## amorphous In-Zn oxide (In:Zn = 1:2), O atom (bonded to 1 In and 3 Zn; 3.15 Å from the defect) at an O vacancy holding one H (charge -1; as H on metal; the missing O was bonded to 1 In and 3 Zn; nearest metals In at 1.9 Å, Zn at 1.9 Å, Zn at 2.3 Å, Zn at 2.4 Å and Zn at 3.6 Å)
r²SCAN results
remark: not checked against measurements; a learned potential made the glass; it may ionize in a larger cell; metals trap two of the electrons, and in HSE06 such forms are almost never as stable as charge +1; without the cell's charged background, about 0.2 eV higher per unit of positive charge; with the core hole its sign may differ
initial-state contribution to the O 1s binding energy shift from the average over O atoms in the defect-free film: -0.20 eV
O 1s binding energy shift in the initial-state approximation, relative to the same atom without the defect: 0.17 eV

## reaction Ti(N(CH3)2)2Cp(NH)* → Ti(HN(CH3)2)(N(CH3)2)CpN* on N/Ti-terminated TiN(100)
r2SCAN+rVV10//rev-vdW-DF2 results
remark: this method puts whole depositions too far uphill
ΔE of reaction with adsorbates at infinite separation: 1.23 eV

## breakdown of CH2C(C)CCHCHC already adsorbed on ruthenium (0001) into CCHCHC* and CH2CC*
r2SCAN+rVV10//rev-vdW-DF2 results
remark: the same calculation in rev-vdW-DF2 missed its lab check
activation energy from the adsorbed reactant: 0.81 eV

## non-crystalline Al2O3 with 7.2 surface OH groups per square nanometer, reaction O-H* + AlMe3 → O-AlMe2* + CH4 (AlMe3 = trimethylaluminium) at a full inhibitor layer of aniline (bound by aniline + OH* → C6H6N* + H2O; 4.5 per nm²), 1.11 nm² cell, gas at 10 Pa
transition-state theory on HSE06-D3(BJ)//r2SCAN+rVV10 results
remark: not checked against measurements; one patch of a glass that a learned potential made; the slab has a lower form; with estimated vibrations
Arrhenius activation energy of the reaction from the adsorbed state at 250 °C: 1.12 eV
decadic logarithm of the rate coefficient in s⁻¹ for reaction out of the adsorbed state at 250 °C: 2.3
log10(k_rev/s⁻¹) at 250 °C: -1.9
log10 of the probability of reaction per gas-surface collision at 250 °C: -14.2

## monoclinic gallium(III) oxide, point defect P_O, threefold (two tetrahedral Ga neighbors) O site, charge -1, P relaxed off the site, no free-carrier scattering, 1e20 defects/cm³
r2SCAN + T-matrix and Boltzmann transport results
remark: this method missed its lab check on dopants that give free carriers
⟨τph-def⁻¹⟩ at 1.5 THz (mass difference only): 0.018 ns⁻¹
⟨τph-def⁻¹⟩ at 2 THz (mass difference only): 0.065 ns⁻¹
⟨τph-def⁻¹⟩ at 3 THz (mass difference only): 0.35 ns⁻¹
⟨τph-def⁻¹⟩ at 4 THz (mass difference only): 1.4 ns⁻¹
⟨τph-def⁻¹⟩ at 6 THz (mass difference only): 14 ns⁻¹

## solid In(Me)3, molecular crystal, space group P42/n, 8 formula units per primitive cell
rev-vdW-DF2 results
remark: this method missed its lab check on differences between like compounds; the crystal has an imaginary mode
zero-point energy difference (gas − solid): -5.7 kJ/mol

## an isolated pair of neutral Ag atoms, lowest electronic state found, relative to the separate atoms
scalar-relativistic ωB97M-V results
remark: not checked against measurements
energy relative to the separated atoms at R = 0.8 Å: 602.6 eV
energy relative to the separated atoms at R = 0.9 Å: 374.2 eV
energy relative to the separated atoms at R = 1 Å: 242.1 eV
energy relative to the separated atoms at R = 1.1 Å: 158.4 eV
energy relative to the separated atoms at R = 1.2 Å: 104.0 eV
energy relative to the separated atoms at R = 1.3 Å: 68.47 eV

## amorphous InGaZnO4, Ga atom (bonded to 4 O; 2.61 Å from the defect) at interstitial H (charge -1; as H on metal; nearest metals In at 1.9 Å, In at 2.2 Å, Ga at 2.6 Å, Ga at 2.6 Å and Zn at 2.8 Å)
HSE06 on r2SCAN geometries results
remark: such values missed their lab check; a learned potential made the glass; usually not the lowest form at this charge
NQCC C_Q for Ga-71: -15.6 MHz

## MIM structure with a monoclinic HfO2(010) dielectric and TiN(001) electrodes, Ti atom (bonded to 1 H at 1.85 Å and 5 N at 2.01 to 2.18 Å; bonded to the added H; in the electrode's outer plane) at interstitial H (1.7 Å into the monoclinic HfO2(010) from the electrode's outer plane) in a stack
LAK ΔSCF on r2SCAN geometries results
remark: atoms' shifts narrowly missed their lab check; one small model of the interface; the stack has a lower, rebuilt form; includes a wider rearrangement of the stack; atoms move off their sites
Ti 2p3/2 core-electron binding energy (CEBE) from the Fermi level, with one-line calibration to experiment: 454.75 eV
Ti 2p core-level shift relative to the mean binding energy inside the defect-free electrode: -0.22 eV

## amorphous WO3 with 4.1 OH per nm² (a model of tungsten's native oxide), carrying the product of O-H* + Ru(EtCp)2 → O-Ru(EtCp)* + EtCpH, H2 adsorbed, 1.46 nm² cell, gas at 10 Pa
transition-state theory on rev-vdW-DF2//r2SCAN+rVV10 results
remark: not checked against measurements; one patch of a glass that a learned potential made
log10 of the fractional coverage of physisorbed or chemisorbed intact molecules in equilibrium with the gas at 250 °C, not counting reactions: -7.8

## amorphous In-Zn-O with In:Zn = 1:1, O atom (bonded to 2 In and 2 Zn at 1.93 to 2.27 Å), defect-free, quenched sample 4
HSE06 on r2SCAN geometries results
remark: such values missed their lab check; a learned potential made the glass
¹⁷O quadrupolar coupling constant C_Q: -1.10 MHz

## NiAl (Pm-3m), Co migration by the vacancy mechanism, on Al's site, paired with a vacancy of Al
optB86b-vdW on r2SCAN geometries results
remark: the same calculation in r2SCAN missed its lab check; an upper bound
Ea for diffusion at constant cv: 1.71 eV

## the gas-phase reaction Ta(NH2)5 → Ta(NH2)4 + NH2
PBE0-D3(BJ) results
remark: not checked against measurements
DH_298 (bond dissociation enthalpy): 335.8 kJ/mol
entropy of reaction at 298 K and 1 bar: 163 J/(mol K)

## otherwise H-covered Si(001)-2×1 with unrebonded SB steps, reaction B2H6(g) → BH3* + BH3(g) (dissociative adsorption) at two neighbouring atoms of a step's edge (bare Si and bare Si), 4.73 nm² cell
r2SCAN+rVV10 results
zero-point energy correction to the adsorption energy before reaction: 0.03 eV
ΔE_ZPE of the overall reaction, from separated reactants to separated products: -0.18 eV

## alpha-quartz silica (P3221), point defect F_O, charge -1
r²SCAN results
remark: such values missed their lab check; the frozen core may make Si's shifts 10 to 20% too large
initial-state ΔBE(Si 2p) vs. defect-free crystal (single atom at r = 1.2 Å from defect center): -1.37 eV
initial-state ΔBE(Si 2p) vs. defect-free crystal (single atom at r = 2.0 Å from defect center): -1.56 eV
initial-state ΔBE(Si 2p) vs. defect-free crystal (single atom at r = 3.1 Å from defect center): -1.02 eV
initial-state ΔBE(Si 2p) vs. defect-free crystal (single atom at r = 3.2 Å from defect center): -0.75 eV
initial-state ΔBE(Si 2p) vs. defect-free crystal (single atom at r = 3.5 Å from defect center): -0.66 eV
initial-state ΔBE(Si 2p) vs. defect-free crystal (single atom at r = 4.2 Å from defect center): -1.08 eV

## otherwise hydrogen-terminated Ge(001) 2x1 surface, reaction SiH3* → SiH* + H2(g) (elimination from an adsorbed fragment; the group's H leaves with one of its own H atoms) at the two atoms of one dimer (Ge-SiH3 and Ge-H), 2.56 nm² cell
transition-state theory on r2SCAN+rVV10 results
remark: not checked against measurements
log10 of k in 1/s for the activated step at a temperature of 300 °C: -4.8
log10 of k in 1/s for the activated step at a temperature of 400 °C: -2.1
log10 of k in 1/s for the activated step at a temperature of 500 °C: -0.1

## hydroxylated monoclinic HfO2(-111), with 2.3 terminal OH and 2.3 bridging OH per nm², band of the bend of OH bonded to two Hf (the higher in wavenumber of 2 such; one mode per cell) at the reacting site before the step Mo(CO)6 → Mo(CO)5* + CO, 1.3 nm² cell
PBEsol results
remark: such values missed their lab check in r2SCAN+rVV10
harmonic normal-mode frequency: 1147 cm⁻¹

## dissociative electron attachment to gas-phase TiCl3(OCH2CF3) forming OCH2CF3⁻ and TiCl3
ωB97M-V//ωB97X-D3(BJ) results
remark: not checked against measurements
thermodynamic threshold (T = 0 K): 1.33 eV

## TiSi2 (Fddd)
r²SCAN results
E_f: -0.5 eV per atom
measured: formation enthalpy = -170.9 kJ/mol, or -0.5904 eV/atom (powder, high-temperature calorimetry)

## (001)-oriented TiO2/SnO2 superlattice in the rutile structure, 3 and 3 cation planes in turn, stress-free, space group Amm2, the ideal rutile cell's axes a ≤ b
PBEsol on r2SCAN+rVV10 geometries results
remark: not checked against measurements
mean Born effective charge Z*aa of Ti: 5.95 e
average Born effective charge of Ti along the b axis: 5.95 e
mean Z*cc(Ti): 5.93 e
mean Born effective charge Z*aa of Sn: 4.19 e
average Born effective charge of Sn along the b axis: 4.19 e
mean Z*cc(Sn): 5.52 e

## pair of neutral Rb and Ru atoms in vacuum, lowest electronic state found, head-on collision, by centre-of-mass energy
scalar-relativistic MP2 results
remark: not checked against measurements
classical turning point at 1 eV: 2.021 Å
classical turning point at 3 eV: 1.823 Å
classical turning point at 10 eV: 1.616 Å
classical turning point at 30 eV: 1.400 Å
classical turning point at 100 eV: 1.137 Å
classical turning point at 300 eV: 0.904 Å

## tetragonal (P42/nmc) Hf0.75Zr0.25O2 with La on 6.25% of the cation sites and compensating vacancies on 1.56% of the O sites, stress-free, one quasi-random Hf23Zr7La2O63 cell
LDA results
remark: not checked against measurements; the tetragonal cell is distorted, and is tetragonal only on average
computed band-gap energy (counting any defect levels): 4.1 eV

## gallium arsenide (F-43m), under a constant hydrostatic pressure of 8 GPa, in tension along [111], other stresses relaxed, stress and strain counted from the hydrostatic state
r²SCAN results
volume change at 1% tensile strain: 0.5 %
volume change at 2.5% tensile strain: 1.3 %
volume change at 5% tensile strain: 2.7 %
volume change at 7.5% tensile strain: 4.2 %
volume change at 10% tensile strain: 5.8 %
volume change at 12.5% tensile strain: 7.6 %

## vapor-phase BH2(NCO) splitting into neutral BH2 and NCO fragments
B2GP-PLYP-D3(BJ)//ωB97X-D3(BJ) results
remark: not checked against measurements
BDE at 0 K: 5.95 eV